Calculated properties

- w-BN, Ni incorporated on the B sublattice, 1 of 36 replaced: hybrid DFT (HSE06) a-axis length 2.553 Å, c 4.217 Å, mean distance between the dopant and its 4 nearest neighbours 1.785 Å, relative change in volume per atom 2.078 %
- Hf3TiSe4Te4 (P3m1), Bi incorporated on the Se sublattice (site 3 of 4), 1 of 12 replaced: r2SCAN+D3(BJ) a-axis length 3.803 Å, c 26.13 Å, mean distance between the dopant and its 3 nearest neighbours 2.919 Å, relative change in volume per atom 0.838 %
- L12-ordered Fe3Pt, Mn incorporated on the Fe sublattice, 1 of 24 replaced: DFT-PBEsol a-axis length 3.676 Å, mean distance between the dopant and its 12 nearest neighbours 2.626 Å, relative change in volume per atom 0.261 %
- Fe2PtNi5 (R3m): DFT (r2SCAN) a-axis length 2.567 Å, c 49.31 Å
- rutile RuO2: DFT (r2SCAN) a-axis length 4.479 Å, c 3.108 Å [experiment: a = 4.491, c = 3.106 Å (tetragonal, 298 K)]
- barium aluminum germanide Ba7Al4Ge9 (Fmm2): DFT (r2SCAN) a-axis length 10.39 Å, unit-cell parameter b 25.77 Å, c 8.712 Å
- T′-La2CuO4 (I4/mmm), Sc substituting for Cu, 1 in 5: DFT (r2SCAN) a-axis length 4.041 Å, c 12.48 Å, mean distance between the dopant and its 4 nearest neighbours 2.030 Å, relative change in volume per atom 1.351 %
- gupeiite (Fe3Si), Ni incorporated on the Si sublattice, 1 of 8 replaced: DFT (r2SCAN) a-axis length 5.635 Å, mean distance between the dopant and its 8 nearest neighbours 2.441 Å, relative change in volume per atom 0.751 %
- Cs3GeF7 (P4/mbm): DFT (r2SCAN) a-axis length 8.351 Å, c 6.257 Å [experiment: a = 8.402, c = 6.253 Å (diffraction)]
- Ba3GeO (Pm-3m): DFT-PBEsol a-axis length 5.336 Å, density 5.470 g/cc, mean distance to the closest neighbouring atom 2.889 Å, mean Ge–neighbor distance (12 nearest neighbors) 3.773 Å
- stannite-type Ag2ZnSnS4, Ta incorporated on the Ag sublattice, 1 of 10 replaced: DFT (r2SCAN) a-axis length 5.611 Å, c 11.91 Å, mean distance between the dopant and its 4 nearest neighbours 2.295 Å, relative change in volume per atom 2.183 %
- rubidium lithium zinc oxide RbLiZnO2 (C2/m), Mg incorporated on the Zn sublattice, 1 of 6 replaced: DFT (r2SCAN) a-axis length 10.85 Å, unit-cell parameter b 3.381 Å, c 8.418 Å, mean distance between the dopant and its 4 nearest neighbours 1.983 Å, relative change in volume per atom 0.312 %
- TiNi2Al3 (P4/mmm): DFT-PBEsol a-axis length 2.843 Å, c 9.687 Å
- CuAs7PS7Br (P2_1/c), Se incorporated on the Br sublattice, 1 of 4 replaced: r2SCAN+D3(BJ) a-axis length 9.569 Å, unit-cell parameter b 13.38 Å, c 13.69 Å, ⟨d_NN⟩ at the dopant site 2.407 Å, relative change in volume per atom -0.854 %
- TiNb3C2N2 (R3m), Se substituting for C (next to 3 Nb and 3 Ti), 1 in 8: DFT (r2SCAN) a-axis length 3.159 Å, c 31.05 Å, mean distance between the dopant and its 6 nearest neighbours 2.467 Å, relative change in volume per atom 3.922 %
- SnGe5 (P21), Sb substituting for Ge (site 5 of 5), 1 in 20: DFT (r2SCAN) a-axis length 6.110 Å, unit-cell parameter b 6.204 Å, c 7.275 Å, mean distance between the dopant and its 4 nearest neighbours 2.764 Å, relative change in volume per atom 2.204 %